Calculated properties

| Compound | Space group | System | Theory | E_f [eV/atom] | expt. |
|---|---|---|---|---|---|
| monoclinic ScLu2B3O9 | C2/c, No. 15 | - | r²SCAN | -3.30 | - |
| monoclinic K2SiS3 | C2/m, No. 12 | - | r²SCAN | -1.30 | - |
| AlF3 | P6/mmm | - | r²SCAN+rVV10 | -3.89 | AlF3 (R-3c): formation enthalpy = -1510.4 kJ/mol (single crystal, 298.15 K, fluorine combustion calorimetry) |
| hexagonal YbCu5 | P6/mmm | - | r²SCAN | -0.17 | - |
| hexagonal Ir2ThH2 | P6/mmm, No. 191 | - | r²SCAN+rVV10 | -0.56 | - |
| tetragonal IrLa | P4/mmm, No. 123 | - | r²SCAN+rVV10 | -0.60 | - |
| NaLi2YH6 | Fm-3m | - | GGA-PBE | -0.35 | - |
| orthorhombic RhThSb | Pnma, No. 62 | - | r²SCAN | -1.08 | - |
| orthorhombic PON | P212121, No. 19 | non-spin-polarized | r²SCAN | -1.27 | PON (alloy, I-42d): formation enthalpy = -371.7 kJ/mol (298 K, high-temperature solution calorimetry in sodium molybdate melt) |
| orthorhombic Ga3Pd5 | Pbam, No. 55 | - | r²SCAN | -0.63 | - |
| cubic NpN | Fm-3m, No. 225 | - | r²SCAN | -1.55 | formation enthalpy = -305 kJ/mol (298.15 K, assessed value, from vaporisation data near 2000 K, vapour pressure measurements) |
| Ca3Mg3AlSi2 | P-62m | - | r²SCAN | -0.39 | - |
| hexagonal Ru3CaB2 | P6/mmm, No. 191 | - | r²SCAN | -0.29 | - |
| rhombohedral ThB2C | R-3m, No. 166 | - | r²SCAN+rVV10 | -0.61 | - |
| Ca5HO4 | I4/m | - | r²SCAN+rVV10 | -2.59 | - |
| Th4C3O | Pm-3m | - | GGA-PBE | -0.94 | - |
| rhombohedral ArTl2BaO2 | R-3m, No. 166 | - | rev-vdW-DF2 | -1.25 | - |
| FeAl2Te4 | I-4 | - | r²SCAN | -0.40 | - |
| monoclinic Zn3Rb2O4 | C2/c, No. 15 | - | r²SCAN | -1.56 | - |
| hexagonal TlLiSO4 | P63, No. 173 | - | r²SCAN+rVV10 | -1.74 | - |
| tetragonal Rh2NdGe2 | I4/mmm, No. 139 | - | r²SCAN | -0.97 | - |
| Zn2NBr | Pna21 | - | r²SCAN+rVV10 | -0.52 | - |
| monoclinic Al2TeSe2 | Cc, No. 9 | - | HSE06+D3 | -0.78 | - |
| rhombohedral AlZrPd2 | R-3m, No. 166 | non-spin-polarized | r²SCAN | -0.83 | - |
| cubic TlPd3H | Pm-3m, No. 221 | - | r²SCAN | -0.28 | - |
| hexagonal Ir3ZrB2 | P6/mmm, No. 191 | - | r²SCAN | -0.65 | - |
| ThIr3B2 | P6/mmm | - | GGA-PBE | -0.69 | - |
| rhombohedral MoTeO6 | R-3, No. 148 | - | r²SCAN | -1.45 | - |
| rhombohedral Cu2Ba3As2F2 | R-3m, No. 166 | - | r²SCAN | -1.98 | - |
| ZnAl2Se4 | I-4 | - | HSE06+D3 | -0.95 | - |
| α-MoSi2 | - | - | GGA-PBE | -0.49 | formation enthalpy = -131.9 kJ/mol (298 K) |
| orthorhombic ordered Hf0.5Ti0.5O2 | Cmm2, No. 35 | - | r²SCAN | -3.54 | HfTiO4 (orthorhombic alpha-PbO2 type, disordered, Pbcn): formation enthalpy = -2034 kJ/mol (powder, 298 K, oxide-melt solution calorimetry with tabulated oxide enthalpies) |